{"formula": "KSmIn2Br6 (potassium samarium indium bromide)", "sg": "R3", "xc": "HSE06", "remark": "4f levels left out", "computed band gap [eV]": 4.02}
{"formula": "SrNi2P2 (strontium nickel phosphide)", "sg": "P4/nmm", "xc": "r²SCAN", "computed band gap [eV]": 0.00, "experiment": "SrNi2P2 (Immm): band gap = 0 eV (a metal, no gap)"}
{"formula": "GaSnBrCl4", "sg": "C2/m", "xc": "r²SCAN+rVV10", "computed band gap [eV]": 3.34}
{"formula": "CuCrTiS4", "sg": "Imma", "xc": "HSE06", "computed band gap [eV]": 0.27}
{"formula": "C6H16Cl2N2", "sg": "P21/c", "xc": "HSE06", "computed band gap [eV]": 7.02}
{"formula": "YIn3Te4 (yttrium indium telluride)", "sg": "R-3m", "xc": "HSE06", "computed band gap [eV]": 0.00}
{"formula": "NaRa4Sb3O12", "sg": "Im-3m", "xc": "HSE06", "computed band gap [eV]": 3.31}
{"formula": "VCr", "sg": "Imma", "xc": "r²SCAN", "computed band gap [eV]": 0.00}